Compound; Symmetry; Case; experiment; Theory; Remark; Result
B-Ta2O5; -; Mo substituting for Ta, doped with 12.5% molybdenum; undoped Ta2O5 (phase not stated): band gap 4.2 eV (300 K); HSE; doubtful; theoretical widest DOS gap near the Fermi level EF 2.094 eV
InGa3Al2As6; P1; Sn substituting for In, 1 in 4; -; MACE-MPA-0 (machine-learned potential); -; substitutional energy 0.43 eV
ordered Sn0.1875Si0.8125; Cm; neutral Sn antisite on the Si site (site 3 of 13), 48-site supercell, μ_Sn at the Sn-rich limit; -; N12; doubtful: it includes the strain energy of another functional's geometry; ΔEf 0.04 eV
Nb3V2N5; P-6m2; As substituting for N (next to 3 Nb and 3 V), 1 in 20; -; rev-vdW-DF2; doubtful: it includes the strain energy of another functional's geometry; substitutional energy 5.02 eV
Cd5SSe4; I-4; (100) surface, 4.8 Å film; -; HSE; -; surface formation energy 0.51 J/m2
RbGeO6I; P312; (11-20) surface plane, 7.6 Å thick film; -; GGA-PBEsol; -; valence band maximum below the vacuum level 6.50 eV
Ca2IrPd3Ga4; P-4m2; neutral interstitial Ir, supercell of 30 atoms; -; r²SCAN+SOC; -; DOS within ~0.4 eV of EF 0.385 states/eV per atom
La2AgSi3; P-6m2; (11-20) surface plane, 6.3 Å thick film; -; r²SCAN; -; DOS within ~0.2 eV of EF 0.646 states/eV per atom
PtCuGa4; P4/mmm; (1 0 1) surface plane, 10.1 Å thick film; -; r²SCAN; -; "⟨dNN⟩ 2.471 Å; slab thickness between the outermost nuclei 7.981 Å; shortest interatomic contact 2.444 Å"
SiBiTe3; -; neutral Te-on-Bi antisite in a sheet, 30-atom cell; -; HSE06+SOC; doubtful; valence band maximum below the vacuum level 4.68 eV
Cs2CdS2; Ibam; Ga substituting for Cd, site fraction 1/6; -; r²SCAN; -; substitutional energy 1.16 eV
KNi2Sb2P2; Immm; (1 0 0) surface plane, 9.4 Å thick film; -; r²SCAN; -; DOS within ~0.2 eV of EF 0.466 states/eV per atom
Co2NbGe2; I4/mmm; -; -; r²SCAN; -; Debye temperature from elastic constants 426.2 K
Ir3Cu; P4/mmm; neutral Cu vacancy, 32-site supercell, μ_Cu at the Cu-rich limit; -; r²SCAN+SOC; -; ΔEf 1.71 eV
Ca3As2P; P-62m; neutral P vacancy, supercell of 36 atoms; -; r²SCAN; -; theoretical energy gap between occupied and unoccupied states 0.000 eV
SrLaRu2Ge2; P4mm; Hf substituting for La, site fraction 1/4; -; HSE; -; DOS within ~0.4 eV of EF 0.491 states/eV per atom
AgC4NH3I; P-1; Ga substituting for C (site 3 of 4), 1 in 16; undoped AgC4NH3I (P-1): optical gap 2.92 eV (powder, diffuse reflectance); SCAN+rVV10; -; "theoretical widest DOS gap near the Fermi level EF 0.996 eV; theoretical energy gap between occupied and unoccupied states 0.653 eV"
Ti5Ga; P2/m; -; -; PET-OMat-S (machine-learned potential); -; average volume per atom 16.7 A^3/atom
Ga3As2Sb; P31m; -; -; GGA-PBEsol; -; theoretical energy gap between occupied and unoccupied states 0.000 eV
Hf3Se4Te2; P3m1; neutral Te vacancy (site 2 of 2), supercell of 36 atoms; -; rVV10; -; DOS within ~0.4 eV of EF 0.306 states/eV per atom
V2P; Pnma; Hf substituting for vanadium (13-fold site), site fraction 1/16; -; r²SCAN; -; DOS within ~0.4 eV of EF 0.719 states/eV per atom
SrAuP; P213; (001) surface, 9.8 Å film; -; r²SCAN+SOC; doubtful: it includes the strain energy of another functional's geometry; surface formation energy 0.78 J/m2
Cs5HBr4; Fmmm; -; -; HSE; -; "theoretical widest DOS gap near the Fermi level EF 3.683 eV; theoretical energy gap between occupied and unoccupied states 3.683 eV"
TiSbTe; Immm; -; -; r²SCAN; -; "unit cell dimension a 3.767 Å; lattice constant b 5.693 Å; cell length c 13.07 Å; density 7.045 g/cm3; ⟨dNN⟩ 2.824 Å; mean nearest-neighbour (NN) distance of tellurium for a coordination number of 4 2.941 Å"
HfCoGe2; P4/nmm; (1 0 0) surface plane, 11.3 Å thick film; -; HSE; -; DOS within ~0.2 eV of EF 0.309 states/eV per atom
TiTa2Nb2; C2/m; (1 0 0) surface plane, 6.7 Å thick film; -; DFT-LDA; -; DOS within ~0.2 eV of EF 1.379 states/eV per atom
LiBeAs; P6_3mc; -; -; GGA-PBEsol; -; "theoretical widest DOS gap near the Fermi level EF 1.288 eV; theoretical energy gap between occupied and unoccupied states 1.288 eV"
Nb6CN2; -; (10-10)-oriented slab, ~9 Å thick, indexed on the ordered crystal's axes, outermost Nb replaced by Ta; -; r²SCAN; -; workfunction 3.84 eV
LaZrNbN3; P2_1/m; -; -; PET-OMAD-S (machine-learned potential); -; "polycrystalline shear modulus in the Voigt-Reuss-Hill approximation 111.4 GPa; isotropic Young's modulus in the Voigt–Reuss–Hill (VRH) scheme 280.7 GPa; Voigt-Reuss-Hill Poisson ratio ν_VRH 0.260; longitudinal sound velocity vl (polycrystalline) 6.677 km/s; transverse acoustic velocity vT in polycrystalline form 3.805 km/s; Debye temperature from elastic constants 533.7 K"
SrCa2Ir; Cmcm; (001) surface, 13.8 Å film; -; PET-MAD-S 1.6 (machine-learned potential); -; surface formation energy 0.53 J/m2
W2RuNi; -; (100)-oriented slab, approximately 8 Å in thickness, {110}-oriented in the parent tetragonal frame, cobalt in place of the outermost nickel; -; GGA-PBEsol; -; "⟨dNN⟩ 2.588 Å; thickness d from the bottommost to the topmost atom 5.612 Å; nearest-neighbor distance between a substituted site and the rest of the film 2.561 Å"
TiPdP; Pnma; (001) surface, 3.6 Å film; -; r²SCAN; -; workfunction 3.36 eV